Computed values

At the r2SCAN level, calcium metaniobate [Pbcn] (cell and ions relaxed in r2SCAN+rVV10) shows an electronic permittivity of 4.41.

At the PBE0 level, rynersonite (calcium metatantalate) shows an electronic permittivity of 4.22.

At the PBE+D3 level, delafossite CuAlO2 [R-3m] shows an electronic permittivity of 5.65. Experimentally, it has an electronic permittivity of 3.6 (single crystal, along c, refractive index from interference fringes).

At the HSE06 level, BaGa2Si2O8 [C2/c] shows an electronic permittivity of 2.60.

At the PBE level, LiGaO2 [Pna21] shows an electronic permittivity of 3.33. In the lab, it shows an electronic permittivity of 2.9 (along b, spectroscopic ellipsometry).

At the HSE06 level, green phase BaTm2CuO5 (cell and ions relaxed in r2SCAN+rVV10) (remark: on the structure from r²SCAN+rVV10) shows an electronic permittivity of 4.20.

At the HSE06 level, rock-salt sodium bromide [Fm-3m] shows an electronic permittivity of 2.69. Measurements on NaBr (Fm-3m) find an electronic permittivity of 2.59.

According to LDA, MgO [Fm-3m] has an electronic permittivity of 3.18. Measurements on it find an electronic permittivity of 3 (NaCl type).

According to revPBE, α-germanium(II) selenide (remark: it relaxed far from the starting structure) has an electronic permittivity of 6.91.

At the PBE+D3 level, fergusonite samarium orthoniobate shows an electronic permittivity of 4.78.

According to HSE06+D3, normal spinel magnesium aluminium oxide has an electronic permittivity of 2.86. Measurements on it find an electronic permittivity of 2.95 (square of refractive index, labelled sodium D line).

According to r2SCANh, disodium ditungstate [Cmce] has an electronic permittivity of 3.00.

According to PBE, rutile titanium(IV) oxide [P4_2/mnm] has an electronic permittivity of 7.85. Measurements on it find an electronic permittivity of 7.33 (rutile, low temperature).

According to PBE0, mercury indium telluride (HgIn2Te4) [I-42m] has an electronic permittivity of 8.59. In experiments on HgIn2Te4 (I-42m), the electronic permittivity is 8.53 (defect stannite, single crystal, along c, 300 K, infrared reflectivity).

According to BLYP, barium neodymium titanium oxide (BaNd2Ti3O10) [P2_1/m] has an electronic permittivity of 5.24.

At the r2SCAN+D3 level, ceria (ceric oxide) [Fm-3m] shows an electronic permittivity of 6.91. As measured, CeO2 (Fm-3m) has an electronic permittivity of 5.31 (single crystal, transmissivity and reflectivity).

According to PBE0, ordered Ba0.9Sr0.1TiO3 [P4] has an electronic permittivity of 4.90.

According to RPBE, hübnerite (manganese tungsten oxide) has an electronic permittivity of 6.44. In experiments on it, the electronic permittivity is 6.25 (monoclinic wolframite-type, single crystal, along c, 10 K, polarized infrared reflectivity).

According to r2SCAN, seligmannite (PbCuAsS3) (cell and ions relaxed in r2SCAN+rVV10) has an electronic permittivity of 8.80.

At the PBEsol level, cubic perovskite rubidium trifluoromanganate shows an electronic permittivity of 2.80. Experiment gives RbMnF3 (Pm-3m) an electronic permittivity of 2.09 (single crystal, infrared reflectivity at room temperature).

According to r2SCAN+rVV10 with independent particles and r2SCAN+rVV10's gap, B1 potassium bromide (cell and ions relaxed in r2SCAN+rVV10) has an electronic permittivity of 2.70. In the lab, it shows an electronic permittivity of 2.33 (NaCl type).

At the HSEsol level, orthorhombic perovskite neodymium scandium oxide shows an electronic permittivity of 4.28.

At the PBEsol level, bismuthinite (bismuth sulphide) [Pnma] shows an electronic permittivity of 15.3. Experimentally, it has an electronic permittivity of 10.9 (orthorhombic).

At the BLYP level, 2H-molybdenum(IV) selenide (remark: it relaxed far from the starting structure) shows an electronic permittivity of 7.39. As measured, it has an electronic permittivity of 17.1 (2H, in the basal plane, infrared reflectivity).

According to RPBE, orthorhombic lithium copper vanadate (remark: it relaxed far from the starting structure) has an electronic permittivity of 5.13.

At the RPBE level, rock-salt silver monochloride shows an electronic permittivity of 4.53. Measurements on it find an electronic permittivity of 4 (table mostly at 300 K).

At the r2SCAN0 level, BaGa2Ge2O8 [P2_1/c] shows an electronic permittivity of 2.66.

At the r2SCAN level, BaTe4O9 [C2/c] (using r2SCAN+D4 cell and atomic positions) shows an electronic permittivity of 4.15.

At the revPBE level, manganese(II) niobate [Pbcn] shows an electronic permittivity of 6.36.

At the PBE+D3 level, tarapacaite (dipotassium chromate) shows an electronic permittivity of 2.78.

According to r2SCAN0, BT4 [Pmmn] has an electronic permittivity of 4.51.

At the HSEsol level, zinc-blende AlAs [F-43m] shows an electronic permittivity of 8.20. In experiments on it, the electronic permittivity is 8.16.